DFT results

[r2SCAN] orthorhombic Y2SbO2 (Fmmm): calculated band gap = 0.0 eV
[HSEsol+SOC] Ag2AuVS4 (I-42m), (100) surface, 11.1 Å film: calculated band gap = 1.1 eV
[vdW-DF] monoclinic MoTiSe2Te2 (C2/m): calculated band gap = 0.0 eV
[HSE06] rhombohedral Bi2AsTe (R-3m): calculated band gap = 0.0 eV
[r2SCAN] CsCl-type rhodium aluminide: calculated band gap = 0.0 eV
[HSE12] tetragonal PdCoLaP2 (110) surface (P4/nmm), 8.2 Å film: calculated band gap = 0.0 eV
[PBEsol] Ru2TaGe, (100)-cut slab, about 8 Å thick (on the ordered crystal's own axes): calculated band gap = 0.0 eV
[PBEsol] orthorhombic AlLaGe2 (001) surface (Cmcm), 9.4 Å film: calculated band gap = 0.0 eV
[r2SCAN] Ta2S3, (110)-cut slab, about 11 Å thick, with Mo for the outermost Ta: calculated band gap = 0.0 eV
[HSE06] monoclinic SnMg4Te4Se (Cm): calculated band gap = 2.0 eV
[sX-LDA] tetragonal VTaO5 (100) surface (P4/n), 13.6 Å film: calculated band gap = 3.0 eV
[PBEsol+DMFT] trigonal TiTa2Ba3O9 (P-3m1): calculated band gap = 0.0 eV
[HSE06] NaTl2CrCl6 (P-3m1): calculated band gap = 4.0 eV
[HSE06] quaternary Heusler CoFeCrGe (110) surface, 4.0 Å film: calculated band gap = 0.0 eV
[BLYP] tetragonal CoRh2Fe (100) surface (I-4m2), 5.5 Å film: calculated band gap = 0.0 eV
[HSE06] monoclinic In4Fe3 (C2/m): calculated band gap = 0.0 eV
[mTASK] tetragonal In2BP3 (100) surface (I-4m2), 7.5 Å film: calculated band gap = 0.6 eV
[HSE06] tetragonal ZnCd4S4Te (100) surface (I-4m2), 4.1 Å film: calculated band gap = 2.2 eV
[HSE06] LiCaCoH6, (110) film, about 9 Å thick, with Cl for the outermost H: calculated band gap = 0.0 eV
[MGGAC] Nb3Br8 (P-3m1), sheet, 2 layers: calculated band gap = 0.0 eV; vs expt.: bulk Nb3Br8 (layer-dimerized low-temperature phase, R-3m): optical gap = 0.37 eV (single crystal, FTIR transmission spectroscopy)
[r²SCAN+SOC] orthorhombic Rh2RuTa (Cmcm): calculated band gap = 0.0 eV
[AM05] Mn2In3 (P4/m) (remark: not the ground state): calculated band gap = 0.0 eV
[HSE06] monoclinic Au2Pd2Lu (C2/m): calculated band gap = 0.0 eV
[PBEsol] orthorhombic MnBaN3 (100) surface (Cmcm), 8.3 Å film: calculated band gap = 0.0 eV
[r²SCAN+D3(BJ)] La2Cu2O5 (Pbam): calculated band gap = 0.0 eV
[HSE06] tetragonal magnesium telluride (MgTe) (P42/mnm), (100) face, 7.8 Å film: calculated band gap = 3.6 eV; vs expt.: bulk MgTe (phase not stated): band gap = 3.49 eV
[SOGGA] tetragonal NbTi (110) surface (P4/mmm), 12.1 Å film: calculated band gap = 0.0 eV
[HISS] orthorhombic SrLi2AsH (100) surface (Cmcm), 6.3 Å film: calculated band gap = 2.1 eV
[HSE06] monoclinic CoCeC2 (Cc): calculated band gap = 0.0 eV
[PBEsol] tetragonal Rh2Cr (001) surface (I41/amd), 22.6 Å film: calculated band gap = 0.0 eV
[HSE06] monoclinic Sc6Te2Se (010) surface (C2/m), 5.7 Å film: calculated band gap = 0.0 eV
[HSE06] tetragonal CuPt2 (001) surface (I4/mmm), 16.7 Å film: calculated band gap = 0.0 eV